Computed values

- thallium niobium carbide TlNbC₂ (P6₃mc): GGA-PBE density 8.079 g cm⁻³, avg. NN distance rNN 2.085 angstrom, unit cell dimension a 3.606 angstrom, lattice constant c 11.73 angstrom, mean bond length between the Tl site and its 4 nearest neighbours 2.340 angstrom
- half-Heusler TaFeSb (F-43m): GGA-PBE density 11.28 g cm⁻³, avg. NN distance rNN 2.578 angstrom, unit cell dimension a 5.954 angstrom, mean bond length between the Ta site and its 4 nearest neighbours 2.578 angstrom; vs measured: a = 5.938 Å (cubic half-Heusler, ceramic, powder XRD)
- Lu (P6₃/mmc): GGA-PBE density 9.951 g cm⁻³, avg. NN distance rNN 3.404 angstrom, unit cell dimension a 3.511 angstrom, lattice constant c 5.470 angstrom, mean bond length between the Lu site and its 12 nearest neighbours 3.458 angstrom; vs measured: density = 9.841 g/cm³ (293 K, given as specific gravity), a = 3.51, c = 5.55 Å (hcp, 298 K)
- tungsten titanium molybdenum sulfide WTiMo₂S₈ (Pm): PBE+D3(BJ) density 5.309 g cm⁻³, avg. NN distance rNN 2.406 angstrom, unit cell dimension a 5.645 angstrom, b 3.206 angstrom, lattice constant c 11.88 angstrom, β angle of the conventional unit cell 98.46 degrees
- BiPFe₂O₆ (R3m), spins alternating (10-11) planes: GGA-PBEsol density 5.835 g cm⁻³, avg. NN distance rNN 1.814 angstrom
- molybdenum rhenium sulfide MoReS₄ (P6̄m2): rev-vdW-DF2 density 6.426 g cm⁻³, avg. NN distance rNN 2.408 angstrom, unit cell dimension a 3.175 angstrom, lattice constant c 12.15 angstrom, mean bond length between the S site and its 3 nearest neighbours 2.408 angstrom
- MnCo5Pd2 (P3m1): DFT-LDA (remark: doubtful) density 10.46 g cm⁻³, avg. NN distance rNN 2.410 angstrom, unit cell dimension a 2.531 angstrom, lattice constant c 16.09 angstrom, mean bond length between the Mn site and its 12 nearest neighbours 2.491 angstrom
- potassium platinum hydride K₂PtH₆ (Fm3̄m), +2.4% biaxial strain in the (110) plane: GGA-PBE density 3.296 g cm⁻³, avg. NN distance rNN 1.924 angstrom, smallest first-neighbour distance of potassium 2.880 angstrom, distance from K to its farthest first-shell neighbor 2.987 angstrom, strain component in the direction normal to (110) -1.685 %
- In₈O₈STe₃ (P4/mmm): GGA-PBEsol density 7.186 g cm⁻³, avg. NN distance rNN 2.387 angstrom, unit cell dimension a 3.818 angstrom, lattice constant c 23.17 angstrom, mean bond length between the In site and its 4 nearest neighbours 2.176 angstrom
- rock-salt SrS (Fm-3m): GGA-PBEsol density 3.715 g cm⁻³, avg. NN distance rNN 2.991 angstrom, unit cell dimension a 5.981 angstrom, mean bond length between the S site and its 6 nearest neighbours 2.991 angstrom; vs measured: density = 3.7 g/cm³ (cubic, 288 K), a = 6.02 Å (298 K)
- Ce-Ni-Cd compound CeNi₄Cd (F4̄3m), +0.75% uniaxial strain along [001]: GGA-PBE density 9.073 g cm⁻³, avg. NN distance rNN 2.630 angstrom, smallest first-neighbour distance of cadmium 2.931 angstrom, distance from Cd to its farthest first-shell neighbor 3.071 angstrom, mean lateral strain ε_lat -0.275 %
- tantalum indium selenide TaInSe₂ (P6̄m2): GGA-PBEsol density 8.177 g cm⁻³, avg. NN distance rNN 2.668 angstrom, unit cell dimension a 3.393 angstrom, lattice constant c 9.242 angstrom, mean bond length between the In site and its 2 nearest neighbours 2.953 angstrom